Mn5Fe (space group #8), biaxially strained by +0.8% in the (100) plane | r2SCAN meta-GGA | volume: 10.4 Å³/atom
monoclinic lanthanum tantalate (space group #14) | DFT (PBEsol) | volume: 13.4 Å³/atom; vs experiment: volume = 13.58 Å³/atom (diffraction)
CoPt2Ni8 (space group #12), biaxially strained by -1% in the (010) plane | DFT (PBEsol) | volume: 11.3 Å³/atom
Mo2Co5NiAl4 (space group #139) | DFT (PBEsol) | volume: 11.7 Å³/atom
gamma′-trinickel aluminide, biaxially strained by +2% in the (001) plane | DFT (PBEsol) | volume: 11.0 Å³/atom
BaSrZn2Sn2 (space group #164), biaxially strained by -0.8% in the (0001) plane | r2SCAN meta-GGA | volume: 29.6 Å³/atom
Na2Bi2O2SSe (space group #8) | SevenNet-0 (machine-learned potential) | volume: 19.8 Å³/atom
Ti4AlSn (space group P-6m2) | DFT (PBEsol) | volume: 16.9 Å³/atom
CuAu-type NbIr | HSE06 hybrid DFT | volume: 15.6 Å³/atom; vs experiment: volume = 15.68 Å³/atom (diffraction)
TiRh7 (space group #225), biaxially strained by -2% in the (110) plane | SevenNet-l3i5 (machine-learned potential) | volume: 14.0 Å³/atom
In4Al2N3Sb3 (space group P3m1) | r2SCAN meta-GGA | volume: 21.1 Å³/atom
TaPt6Ga (space group P4/mmm) | r2SCAN meta-GGA | volume: 15.4 Å³/atom
TiTaRe4 (space group #216) | DFT (PBEsol) | volume: 16.0 Å³/atom
Hf3Ge2 (space group #127), biaxially strained by -2.4% in the (001) plane | PET-OMAD-S (machine-learned potential) | volume: 17.9 Å³/atom
SrNiPdSi (space group #160) | SevenNet-l3i5 (machine-learned potential) | volume: 20.1 Å³/atom
W (space group Im-3m), -1.5% uniaxial strain along [110] | DFT-LDA | volume: 15.3 Å³/atom; vs experiment: unstrained W (Im-3m): volume = 15.85 Å³/atom (298 K, diffraction)